AlGaSe$_2$ (Cm, no. 8)
functional: HSE06+D3
computed minimum direct band gap: 2.399 eV
directional harmonic mean hole mass ⟨1/m$_h$*⟩⁻¹: 0.457 m_0

BaIrPtO6 (P312)
functional: DFT-HSE06
computed energy band gap: 1.05 eV

Ag$_4$TeS$_5$ (I4/m, no. 87), external pressure of 7.5 GPa
functional: CHGNet 0.3.0 (machine-learned potential)
volume: 18.4 Å³ per atom

Al$_5$As$_4$Sb (I$\bar{4}$, no. 82), [001] axis strained uniaxially by +1.5%
functional: DFT-r2SCAN
volume: 24.2 Å³ per atom

In$_4$AlAs$_4$Sb (Imm2, no. 44)
functional: SevenNet-l3i5 (machine-learned potential)
volume: 29.6 Å³ per atom

GaAl$_3$BN$_5$ (Cm, no. 8)
functional: DFT-PBEsol
remark: doubtful
directional harmonic mean hole mass ⟨1/m$_h$*⟩⁻¹: 0.648 m_0

C$_3$Si$_7$ (Cm, no. 8)
functional: DFT-PBEsol
volume: 13.4 Å³ per atom

VMnIrNi (Pmmm)
functional: PET-OMat-S (machine-learned potential)
minimum optical phonon frequency ω$_{min}$ at the Γ point (imaginary modes negative): 141.7 cm⁻¹

NiAgGa4 (P4/mmm), -2% uniaxial strain along [001]
functional: DFT-r2SCAN
lattice parameter a: 4.044 Å
length of lattice vector c: 6.137 Å
crystal density: 7.369 g/cm^3
mean NN distance: 2.466 Å
shortest Ni nearest-neighbour distance: 2.427 Å
largest Ni–ligand distance in the first coordination shell: 2.427 Å

germanium disulfide (I$\bar{4}$2d, no. 122), [001] axis strained uniaxially by -1.5%
functional: DFT-r2SCAN
computed minimum direct band gap: 3.169 eV

Co$_4$CdIn$_3$ (P4/mmm, no. 123)
functional: DFT-PBEsol
elastic stiffness c33: 207.1 GPa
elastic stiffness c44: 96.85 GPa
ν (Hill average): 0.308
longitudinal wave velocity of the polycrystalline aggregate: 4.920 km s⁻¹
shear sound speed (polycrystalline): 2.589 km s⁻¹
θ$_D$ from the mean sound velocity: 354.2 K

CsCrTe$_2$ (R3m, no. 160), external pressure of 2 GPa
functional: MGGAC
largest on-site spin moment: 3.261 μB

Hg2Zn3S4Te (R3m)
functional: DFT-r2SCAN
computed energy band gap: 0.00 eV

SnSiN$_2$ (Ima2, no. 46), external pressure of 10 GPa
functional: GW (G0W0 from r2SCAN)
computed minimum direct band gap: 1.862 eV

MnRu$_2$Li (R$\bar{3}$m, no. 166), external pressure of 9 GPa
functional: TASK
computed energy band gap: 0.00 eV

MoV$_3$S$_4$Se$_4$ (P3m1, no. 156)
functional: rev-vdW-DF2
near-Fermi-level density of states (DOS, window half-width ≈ 0.4 eV): 0.617 states/eV per atom
spin polarization ratio near the Fermi energy: -0.11 %
largest on-site spin moment: 0.265 μB

YSeCl (Pmmn, no. 59)
functional: rev-vdW-DF2
remark: without LO-TO splitting
highest Γ-point phonon frequency: 257 cm⁻¹

ZnHg$_4$SeTe$_4$ (Imm2, no. 44)
functional: DFT-PBEsol
volume: 32.1 Å³ per atom

C$_2$H$_8$FN$_4$O$_4$P (Cc, no. 9), external pressure of 4.5 GPa
functional: HSE06+D3(BJ)
computed energy band gap: 6.49 eV

Sc4AgNi2Zn (R-3m)
functional: DFT (LDA)
near-Fermi-level density of states (DOS, window half-width ≈ 0.2 eV): 0.777 states/eV per atom

Ca$_3$HgO (Pm$\bar{3}$m, no. 221)
functional: PET-OMat-S (machine-learned potential)
longitudinal wave velocity of the polycrystalline aggregate: 4.171 km s⁻¹
shear sound speed (polycrystalline): 2.329 km s⁻¹
θ$_D$ from the mean sound velocity: 271.5 K

Hf$_3$Co$_2$Ni$_2$Si$_5$ (Pmm2, no. 25), external pressure of 8 GPa
functional: SevenNet-l3i5 (machine-learned potential)
volume: 14.8 Å³ per atom

Ti$_3$RhCo$_4$Ir$_4$ (P2/m, no. 10)
functional: DFT-HSE06
computed energy band gap: 0.00 eV

C30H12O4 (P-1), at 2 GPa
functional: HSE06+D3
computed minimum direct band gap: 2.005 eV
directional harmonic mean hole mass ⟨1/m$_h$*⟩⁻¹: 1.454 m_0
measured: C30H12O4 (P-1): optical gap = 2.2 eV (film, UV-vis absorption onset)